First-principles data

| Formula | Symmetry | Case | Method | Remark | Result | experimental value |
|---|---|---|---|---|---|---|
| TaNb2C3 | P-6m2 | - | PET-OMAD-S (machine-learned potential) | without LO-TO splitting | highest-frequency Γ mode without LO–TO splitting 608 1/cm | - |
| rock-salt NaBr | Fm-3m | at 4 GPa | PBE | - | unit-cell parameter a 5.754 Å; mass per unit volume 3.588 g/cm3; average distance from each atom to its closest neighbor 2.877 Å; shortest Br–neighbor distance in the first coordination shell 2.877 Å; distance from Br to its farthest first-shell neighbor 2.877 Å; volumetric strain -13.64 % | NaBr (Fm-3m) at ambient pressure: a = 5.974 Å (305 K, diffraction); NaBr (NaCl structure, Fm-3m) at ambient pressure: density = 3.2 g/cm³ |